DFT results

[GFN1-xTB (tight binding)] SnSi3CGe3 [Cm], under uniaxial strain of +1% in the [100] direction: mean atomic volume = 20.2 Å^3/atom
[RPBE+D3] Hg2ZnSTe2 [Imm2] (remark: doubtful: it includes the strain energy of another functional's geometry): E_f = -0.17 eV/atom
[PET-OMAD-S (machine-learned potential)] beta-MoSi2 [P6222], under uniaxial strain of +1.6% in the [1-100] direction: minimum optical phonon frequency ω_min at the Γ point (imaginary modes negative) = 182.0 1/cm
[PBEsol+D3(BJ)] LiH [Fm-3m], +1.6% axial strain along [111] at fixed cross-section: minimum optical phonon frequency ω_min at the Γ point (imaginary modes negative) = 682.9 1/cm, one-third of the trace of the high-frequency dielectric tensor = 4.836, long-wavelength refractive index n_∞ averaged over polarisation directions = 2.199, extraordinary minus ordinary refractive index = -0.001 [measured: unstrained LiH (Fm-3m): electronic permittivity 3.6 (low temperature), refractive index 1.9847 (at 589.2 nm, 298 K, prism refraction)]
[DFT (PBEsol)] Sr3ZrRuO7 [I4mm], under 4 GPa (remark: doubtful: a missing or small moment may come from starting with too little spin, or none): average DOS within approximately ±0.4 eV of the Fermi level = 0.346 states/eV per atom, spin polarization ratio near the Fermi energy = -1.62 %, highest spin magnetic moment among all atomic sites = 0.208 Bohr magnetons
[PET-OMat-S (machine-learned potential)] CoPtCu6 [P-6m2]: bulk modulus = 153 GPa
[DFT (PBEsol)] K2CdZnBi2 [P-6m2]: minimum optical phonon frequency ω_min at the Γ point (imaginary modes negative) = -29.33 1/cm
[MACE-MPA-0 (machine-learned potential)] beta-Li2SO4, under uniaxial strain of -2.25% in the [010] direction: mean atomic volume = 12.3 Å^3/atom [measured: unstrained Li2SO4 (P21/c): volume 11.70 Å³/atom (diffraction)]
[HSE06+D3(BJ)] Ag2MgHgAs2S6 [P1], -1.5% uniaxial strain along [100]: calculated smallest direct gap = 2.556 eV
[PET-MAD-S 1.6 (machine-learned potential)] LiCaInF6 [P-31c]: E_f = -3.38 eV/atom
[DFT (PBE)] Ir: average DOS within approximately ±0.2 eV of the Fermi level = 0.940 states/eV per atom, average Fermi velocity = 7.755 10⁵ m/s, shear modulus (VRH average) = 223.1 GPa, Young's modulus (Voigt–Reuss–Hill average) = 551.9 GPa, elastic stiffness constant C11 = 586.7 GPa, elastic stiffness constant C12 = 231.0 GPa [measured: shear modulus 210 GPa (fcc, 293 K), Young's modulus 517 GPa (fcc, 293 K, static), C11 600 GPa (fcc, single crystal, 298 K), C12 249 GPa (fcc)]
[DFT (PBE)] simple cubic Ge: mean atomic volume = 19.9 Å^3/atom [measured: Ge (Fd-3m): volume 22.63 Å³/atom (diffraction)]
[PBEsol+D3(BJ)] Sn2SSe3 [P-3m1], P-3m1 ordering, 25% unlike pairs (remark: doubtful: it relaxed to a cell whose proportions differ from the given one's by over 8%): E_f = -0.46 eV/atom
[EAM (force field)] CoPdNi [P3m1], biaxially strained by +1.5% in the (11-20) plane: strain-induced change in total energy = 4.565 meV/atom, average in-plane stress (tensile positive) = 3.840 GPa
[DFT (PBE)] Li5Cl4Br [R-3m]: E_f = -1.83 eV/atom
[DFT (PBEsol)] MgHg2CoO4 [Cm], lattice fixed to that of MgCd2CoO4: ⟨d_NN⟩ = 2.012 Å, average distance from the Hg site to its 4 nearest neighbors = 2.249 Å
[PET-OMat-S (machine-learned potential)] CoPd3Ni2 [Amm2]: E_f = 0.08 eV/atom
[PET-OMat-S (machine-learned potential)] ScGaAlN3 [P3m1]: minimum optical phonon frequency ω_min at the Γ point (imaginary modes negative) = 107.4 1/cm
[TPSS] Ir2TlPb2 [P-3m1] (remark: doubtful: it includes the strain energy of another functional's geometry): E_f = 0.33 eV/atom
[DFT (PBE)] TiZrN2 [P-6m2]: mean atomic volume = 10.9 Å^3/atom
[revTPSS] CoPd [R-3m]: average DOS within approximately ±0.2 eV of the Fermi level = 1.121 states/eV per atom, average Fermi velocity = 3.527 10⁵ m/s, spin polarization ratio near the Fermi energy = -74.08 %, highest spin magnetic moment among all atomic sites = 1.956 Bohr magnetons [measured: CoPd (phase not stated): ordered moment 2 μB (for Co, neutron diffraction)]
[SevenNet-l3i5 (machine-learned potential)] Fe2AuGa [Fm-3m] (remark: without LO-TO splitting): highest phonon wavenumber at q = 0 (without LO–TO splitting) = 195 1/cm
[GFN1-xTB (tight binding)] In6P5As [Cm], under uniaxial strain of +1% in the [001] direction: mean atomic volume = 26.9 Å^3/atom
[DFT (PBEsol)] Mo2SeS3, free-standing 2D crystal: IP = 5.77 eV
[AM05] LaCuOSe [P4/nmm] (remark: doubtful: the result may have an error that comes from the set-up or the analysis): CBM effective mass = 0.25 m₀
[DFT (PBEsol)] NaNO2 [Imm2]: CBM effective mass = 2.84 m₀
[MACE-MPA-0 (machine-learned potential)] Pd4Ni4Ge3Si5 [Pm]: minimum optical phonon frequency ω_min at the Γ point (imaginary modes negative) = 80.86 1/cm
[PET-OMAD-S (machine-learned potential)] Hg2Mg2SeSTe2 [Pmm2]: shear modulus (VRH average) = 11.52 GPa, Young's modulus (Voigt–Reuss–Hill average) = 31.71 GPa, Poisson's ratio from the Hill-averaged bulk and shear moduli = 0.377, polycrystalline longitudinal sound velocity = 3.188 km/s, transverse wave speed c_T in a polycrystalline solid = 1.417 km/s, θ_D from elastic constants = 154.0 K
[HSEsol] TiSiN2O [Cc], under uniaxial strain of -1% in the [001] direction: calculated band gap = 3.78 eV
[DFT (PBE)] SbGaP2 [P3m1], under 6 GPa: average DOS within approximately ±0.2 eV of the Fermi level = 0.215 states/eV per atom, average Fermi velocity = 5.332 10⁵ m/s
[SevenNet-l3i5 (machine-learned potential)] HfSiO4 [F-43m]: E_f = -3.07 eV/atom [measured: HfSiO4 (hafnon (zircon structure), I41/amd): formation enthalpy -2050.6 kJ/mol (298 K, drop solution calorimetry)]
[DFT (PBE)] V3Mn3GeSi2 [Ima2]: magnetic moment = 0.03 Bohr magnetons per atom